## wolframite InNbO4
LDA results
bulk modulus: 186 GPa
experiment: bulk modulus = 179 GPa (wolframite)

## tetragonal zircon BiVO4 (I41/amd, no. 141)
HSE06, Reuss's bound, as under hydrostatic pressure results
bulk modulus: 117 GPa
experiment: BiVO4 (C2/c): bulk modulus = 150 GPa

## chalcopyrite CdGeAs2
PBE+D3 results
bulk modulus: 59 GPa
experiment: bulk modulus = 70 GPa

## Tb3Fe5O12 (Ia-3d)
HSEsol results
bulk modulus: 179 GPa

## karrooite (MgTi2O5)
HSE06+D3 results
bulk modulus: 191 GPa
experiment: bulk modulus = 158 GPa (karrooite (pseudobrookite type), disordered cations, K' fixed at 4, high-pressure X-ray diffraction)

## rock-salt AgCl (Fm-3m)
rev-vdW-DF2 results
bulk modulus: 50 GPa
experiment: bulk modulus = 44.03 GPa

## CaB3O3(OH)5·4H2O (P21/c, no. 14)
r²SCAN results
bulk modulus: 30 GPa

## cubic BaF2
HSEsol results
bulk modulus: 64 GPa
experiment: bulk modulus = 56.82 GPa (298 K, isothermal)

## hcp Hf (P63/mmc, no. 194)
PET-OMat, Reuss's bound at 300 K, on a structure that the potential relaxed and DFT didn't results
bulk modulus: 103 GPa
experiment: bulk modulus = 109 GPa (hcp, polycrystal, 298 K)

## hausmannite (Mn3O4)
vdW-DF2, under hydrostatic pressure results
bulk modulus: 105 GPa
experiment: bulk modulus = 137.4 GPa

## cubic GaSb
AM05 results
bulk modulus: 50 GPa
experiment: bulk modulus = 56.5 GPa

## HT-LiCoO2
rev-vdW-DF2 results
bulk modulus: 154 GPa
experiment: bulk modulus = 149 GPa (powder, high-pressure X-ray diffraction)